We ran DFT (r2SCAN) on fluorite-type cobalt disilicide (uniaxially strained by -0.5% along [111]) and found that its lowest zone-center optical phonon frequency (negative if imaginary) is 340.8 cm-1. When trigonal InGaAs2 (space group P3m1, No. 156) is calculated with DFT (PBEsol), the lowest zone-center optical phonon frequency (negative if imaginary) is 36.33 cm-1. When monoclinic Sc2AlN3 (space group C2/m, No. 12) is calculated with PET-OMAD-S (machine-learned potential), the lowest zone-center optical phonon frequency (negative if imaginary) is 162.5 cm-1. When an atomically thin sheet of PdPtSe2S2 (uniaxial strain ε_xx = +1.5%, x ∥ shortest lattice vector) is calculated with PET-OMAD-S+D3(BJ) (machine-learned potential), the lowest zone-center optical phonon frequency (negative if imaginary) is 95.16 cm-1. We ran PET-OMAD-S (machine-learned potential) on tetragonal tin antimonide (space group P4/mmm, No. 123) (uniaxially strained by -0.75% along [110]) and found that its lowest zone-center optical phonon frequency (negative if imaginary) is 29.52 cm-1. We ran vdW-DF2 on bulk Janus 3R-MoSSe (uniaxially strained by +1% along [11-20]) and found that its lowest zone-center optical phonon frequency (negative if imaginary) is 174.7 cm-1. When rhombohedral MgZn5S6 (space group R3, No. 146) is calculated with MACE-MPA-0 (machine-learned potential), the lowest zone-center optical phonon frequency (negative if imaginary) is 72.29 cm-1. We ran PET-MAD-S 1.6 (machine-learned potential) on SrCa3Zn2As4 (space group Amm2) and found that its lowest zone-center optical phonon frequency (negative if imaginary) is 45.54 cm-1. We ran PET-MAD-S 1.6 (machine-learned potential) on Zn3Se2Te (space group P3m1) and found that its lowest zone-center optical phonon frequency (negative if imaginary) is 30.14 cm-1. When BiPb2TaO6 (space group Fm-3m) is calculated with SevenNet-0 (machine-learned potential), the lowest zone-center optical phonon frequency (negative if imaginary) is -198.0 cm-1. When tetragonal Ba3CdP2O (space group P4/mmm, No. 123) is calculated with DFT (PBE), the lowest zone-center optical phonon frequency (negative if imaginary) is -118.9 cm-1. When Al3AsSb2 (space group Imm2) is calculated with DFT (PBEsol), the lowest zone-center optical phonon frequency (negative if imaginary) is 62.62 cm-1. We ran DFT (PBE) on hcp Al (space group P63/mmc) (+1.5% shear strain between [1-100] and [11-20]) and found that its lowest zone-center optical phonon frequency (negative if imaginary) is 139.7 cm-1. We ran PET-OMat-S (machine-learned potential) on rhombohedral MgCdS2 (space group R3m, No. 160) (+2% isotropic strain within the (0001) plane) and found that its lowest zone-center optical phonon frequency (negative if imaginary) is 63.56 cm-1. When NaAg4I5 (space group C2/m) is calculated with PET-MAD-S 1.6 (machine-learned potential), the lowest zone-center optical phonon frequency (negative if imaginary) is 30.85 cm-1. We ran PET-OMat-S (machine-learned potential) on rhombohedral RuMn3Se8 (space group R-3, No. 148) and found that its lowest zone-center optical phonon frequency (negative if imaginary) is 130.7 cm-1. We ran MACE-MPA-0 (machine-learned potential) on Ba2SrTi3O9 (space group Pmm2) (+1% uniaxial strain along [010]) and found that its lowest zone-center optical phonon frequency (negative if imaginary) is -173.7 cm-1. When MgTlH3 (space group Pm-3m) (+1% biaxial strain in the (110) plane) is calculated with DFT (PBE), the lowest zone-center optical phonon frequency (negative if imaginary) is 65.60 cm-1 and the one-third of the trace of the high-frequency dielectric tensor is 6.940. When orthorhombic TaNb2VO10 (space group Amm2, No. 38) is calculated with DFT (r2SCAN), the lowest zone-center optical phonon frequency (negative if imaginary) is -119.9 cm-1. When orthorhombic lead scandium tantalum oxide (space group Amm2, No. 38) is calculated with SevenNet-0 (machine-learned potential), the lowest zone-center optical phonon frequency (negative if imaginary) is 42.67 cm-1. We ran PET-MAD-S 1.6+D3(BJ) (machine-learned potential) on trigonal HfSeS (space group P-3m1, No. 164) (+3% biaxial strain parallel to (0001), zero out-of-plane strain) and found that its lowest zone-center optical phonon frequency (negative if imaginary) is 13.99 cm-1. When tetragonal FePd3Co3Al (space group P-4m2, No. 115) is calculated with EAM (force field), the lowest zone-center optical phonon frequency (negative if imaginary) is 108.3 cm-1. We ran DFT (PBE) on hexagonal NaNbS2 (space group P63/mmc, No. 194) (+3% isotropic strain within the (10-10) plane) and found that its lowest zone-center optical phonon frequency (negative if imaginary) is 42.69 cm-1. We ran DFT (PBEsol) on CdZn3S3Se (space group P3m1) and found that its lowest zone-center optical phonon frequency (negative if imaginary) is 39.26 cm-1. When tetragonal platinum dialuminide (space group I4/mmm, No. 139) (-1% isotropic strain within the (001) plane) is calculated with DFT (r2SCAN), the lowest zone-center optical phonon frequency (negative if imaginary) is 166.3 cm-1. When trigonal SnSi4C5 (space group P3m1, No. 156) (-3.6% isotropic strain within the (0001) plane) is calculated with GFN1-xTB (tight binding), the lowest zone-center optical phonon frequency (negative if imaginary) is 88.83 cm-1. We ran PET-OMat-S (machine-learned potential) on a sheet of HfPtS4 and found that its lowest zone-center optical phonon frequency (negative if imaginary) is -55.43 cm-1. We ran PET-OMat-S (machine-learned potential) on hexagonal osmium (space group P63/mmc, No. 194) (+0.75% isotropic strain within the (0001) plane) and found that its lowest zone-center optical phonon frequency (negative if imaginary) is 158.1 cm-1. We ran PBEsol+D3(BJ) on w-aluminium nitride (-2.4% biaxial strain parallel to (0001), zero out-of-plane strain) and found that its lowest zone-center optical phonon frequency (negative if imaginary) is 225.0 cm-1. When LuScZr2O7 (space group Imma) is calculated with MACE-MPA-0 (machine-learned potential), the lowest zone-center optical phonon frequency (negative if imaginary) is -189.3 cm-1. We ran DFT (PBE) on Ge2SbVO6 (space group Amm2) and found that its lowest zone-center optical phonon frequency (negative if imaginary) is -163.1 cm-1. When fluorite TiO2 (space group Fm-3m) is calculated with DFT (PBE), the lowest zone-center optical phonon frequency (negative if imaginary) is -84.84 cm-1, the one-third of the trace of the high-frequency dielectric tensor is 10.11, the mean long-wavelength refractive index is 3.180 and the birefringence Δn (n_e − n_o) is 0.000. When TiO2 (P42/mnm) is measured, the electronic permittivity is 6.34 (average over crystal directions). When TiO2 (anatase, I41/amd) is measured, the refractive index is 2.6 (at 589 nm, single listed index). When TiO2 (rutile, P42/mnm) is measured, the size of the birefringence is 0.28 (single crystal, synthetic).